compound; symmetry; case; theory; result; expt.
Al5AuW2; P4/mmm, no. 123; neutral antisite aluminum on the tungsten sublattice (next to 8 Al and 4 Au), 32-atom cell, from the pure elements; PET-OMAD-S (machine-learned potential); formation enthalpy -0.4 eV; -
α-PtTi; -; (100) surface plane, 11.6 Å film; PBE; specific surface energy 1.8 J m-2; -
orthorhombic germanium monosulfide; -; -; LDA; cell volume per atom 19 Å³/atom; volume 20.48 Å³/atom (diffraction)
Cd4S3Se; P3m1, no. 156; indium atom occupying a cadmium lattice site (site 2 of 4), 6.25% In; r2SCAN; "unit-cell edge length a 4.223 angstrom; c-axis lattice parameter 13.78 angstrom; mean dopant-site bond length (CN = 4) 2.553 angstrom; change in average atomic volume 1.102 %"; -
lutetium niobate; P2/c, no. 13; (001) surface plane, 10.4 Å film; PBEsol; electron affinity (EA) 3.9 eV; -
VTiC2; R-3m, no. 166; neutral vanadium vacancy, 28-atom cell; revPBE; electronic DOS in a window of about ±0.4 eV centered on the Fermi energy 0.346 states/eV per atom; -
Mg2SSe; R3m, no. 160; (11-20) surface plane, 4.1 Å film; HSE06@PBE; calculated minimum vertical band gap 4.311 eV; -
Zn2Mg2Cd4Se3Te5; Pm, no. 6; -; PET-OMat-S (machine-learned potential); "isotropic aggregate V_S 1.763 km s⁻¹; elastic-constant Debye temperature T_D 186.2 K"; -